With PBEsol, we obtain for Na2LaBiTeS3 [Pm] a computed band-gap energy of 1.79 eV. Calculations on PdTi$_{5}$ [Cmmm, #65] (+3% strain applied along the [100] axis) with r2SCAN yield an electronic density of states near the Fermi level (within about 0.2 eV) of 1.348 states/eV per atom, a strain energy of 4.450 meV atom⁻¹ and a uniaxial stress (tension positive) of 2.263 GPa. Calculations on Li$_{3}$SeO$_{4}$F [P$\bar{4}$3m, #215] with B3PW91 yield a computed band-gap energy of 6.55 eV. Calculations on SnCdLiNaS$_{3}$Se [P1, #1] with PBEsol+D3 yield an E$_{f}$ of -0.87 eV per atom. With HSEsol, we obtain for InBa$_{2}$Si$_{3}$ [Cm, #8] a computed band-gap energy of 0.00 eV. Calculations on AlNi$_{2}$Fe$_{2}$ [R$\bar{3}$m, #166] with PBEsol yield an average volume per atom of 11.2 Å^3/atom. Calculations on ordered Ti$_{0.75}$Hf$_{0.25}$Al$_{2}$ [P3m1, #156] with MACE-MPA-0 (machine-learned potential) yield a lowest ω$_{opt}$(Γ) (< 0 if imaginary) of 96.33 cm^-1. With r2SCAN, we obtain for SrLi2GeS2Se2 [C2] (+1% biaxial strain in the (001) plane) a strain energy of 1.202 meV atom⁻¹ and an average in-plane stress (tensile positive) of 0.838 GPa. With N12, we obtain for CaLiBN$_{2}$ [I$\bar{4}$m2, #119] (remark: doubtful) a directionally averaged hole effective mass (harmonic mean) of 3.562 m0. With SevenNet-0+D3(BJ) (machine-learned potential), we obtain for As [R-3m] a maximum zone-centre phonon frequency ω$_{max}$ of the modelled cell of 393.5 cm^-1. With MACE-MPA-0 (machine-learned potential), we obtain for AgZnSbO4 [I-4] (remark: without LO-TO splitting) a highest phonon wavenumber at q = 0 (without LO–TO splitting) of 693 cm^-1. Calculations on ZnPt$_{3}$Y$_{2}$ [R$\bar{3}$m, #166] with MACE-MPA-0 (machine-learned potential) yield a bulk modulus K of 131 GPa. Calculations on CdLa$_{2}$Si [Pmmm, #47] with PBEsol (remark: doubtful) yield a Fermi velocity averaged over the Fermi surface of 2.982 10⁵ m/s. Calculations on MgAuIn [F-43m] with PET-OMAD-S (machine-learned potential) yield an aggregate compressional wave velocity V$_{P}$ of 3.365 km s⁻¹, a v$_{t}$ (polycrystal) of 1.606 km s⁻¹ and a Debye temperature Θ$_{D}$ from the average sound velocity of 191.4 K. With sX-LDA, we obtain for Nb2O5 [Fdd2] a computed E$_{g}$ (direct) of 5.377 eV. Experiment gives Nb2O5 (orthorhombic T-phase, Pbam) a band gap of 3.42 eV (powder, UV-vis spectroscopy). Calculations on AlGa$_{2}$In$_{2}$As$_{2}$P$_{3}$ [Cm, #8] with MACE-MPA-0+D3(BJ) (machine-learned potential) yield an E$_{f}$ of -0.32 eV per atom. Calculations on PdBaSb$_{2}$ [Cmcm, #63] with optPBE-vdW yield an average volume per atom of 29.3 Å^3/atom. With MS-PBEl, we obtain for Ca3Cd2P4 [C2/m] a computed band-gap energy of 0.00 eV. Calculations on In$_{5}$AlNi$_{2}$Co$_{4}$ [I4/mmm, #139] with PET-OMat-S (machine-learned potential) yield a Hill-averaged shear modulus G$_{H}$ of 39.50 GPa, an E$_{Hill}$ of 107.2 GPa, a maximum zone-centre phonon frequency ω$_{max}$ of the modelled cell of 259.5 cm^-1, a ν$_{H}$ of 0.356, an aggregate compressional wave velocity V$_{P}$ of 4.457 km s⁻¹ and a v$_{t}$ (polycrystal) of 2.105 km s⁻¹. Calculations on Ba$_{2}$TeO [P4/mmm, #123] with PBEsol yield a Hill-averaged shear modulus G$_{H}$ of 23.21 GPa, an E$_{Hill}$ of 58.26 GPa, a maximum zone-centre phonon frequency ω$_{max}$ of the modelled cell of 168.6 cm^-1, a ν$_{H}$ of 0.255, an aggregate compressional wave velocity V$_{P}$ of 3.691 km s⁻¹ and a v$_{t}$ (polycrystal) of 2.116 km s⁻¹. Calculations on InGa3Al2As6 [Pmm2] (on the lattice of InGa3Al2P6) with HSE06 yield a computed band-gap energy of 1.66 eV. With optB88-vdW, we obtain for SnAu [I4/mmm, #139] an electronic density of states near the Fermi level (within about 0.2 eV) of 0.463 states/eV per atom. Calculations on GaK$_{2}$H$_{5}$ [P4/mmm, #123] (lattice parameters set to K$_{2}$AlH$_{5}$ values) with PET-MAD-S 1.6+D3(BJ) (machine-learned potential) yield a lowest ω$_{opt}$(Γ) (< 0 if imaginary) of 96.95 cm^-1. With MACE-MPA-0 (machine-learned potential), we obtain for HgAu$_{2}$SiS$_{3}$Te [Cm, #8] an average volume per atom of 27.1 Å^3/atom. With MACE-MPA-0 (machine-learned potential), we obtain for NiPtCoMn [Pmmm, #47] an E$_{f}$ of -0.19 eV per atom. Calculations on SrLaPt2P2 [P-3m1] with PET-OMAD-S (machine-learned potential) (remark: without LO-TO splitting) yield a highest phonon wavenumber at q = 0 (without LO–TO splitting) of 297 cm^-1. Calculations on Ag$_{3}$Ca$_{2}$ [Immm, #71] (lattice parameters set to Ca$_{2}$Pd$_{3}$ values) with PBEsol yield an electron-phonon mass enhancement parameter λ of 0.306 and an electron mean free path (EMFP) at 300 K of 9.717 nm. Calculations on ZnCuIr$_{2}$ [C2/m, #12] with r2SCAN yield a computed band-gap energy of 0.00 eV. With HSE06, we obtain for Ga$_{5}$FeSc [P4/mmm, #123] (remark: without LO-TO splitting) a highest phonon wavenumber at q = 0 (without LO–TO splitting) of 299 cm^-1. With PBEsol, we obtain for wurtzite zinc sulphide [P6$_{3}$mc, #186] (biaxial ε$_{∥}$ = -1%, (10$\bar{1}$0) plane) a computed E$_{g}$ (direct) of 2.196 eV. In experiments on unstrained ZnS (2H, P63mc), the band gap is 3.91 eV (2 K, gap at Gamma). Calculations on TiWSe$_{3}$Te [P3m1, #156] (biaxial ε$_{∥}$ = -4.5%, (0001) plane) with optB88-vdW yield a computed band-gap energy of 0.00 eV. Calculations on InIr$_{2}$Y$_{2}$ [Immm, #71] (biaxial ε$_{∥}$ = -1.5%, (100) plane) with PET-OMAD-S (machine-learned potential) (remark: without LO-TO splitting) yield a highest phonon wavenumber at q = 0 (without LO–TO splitting) of 198 cm^-1.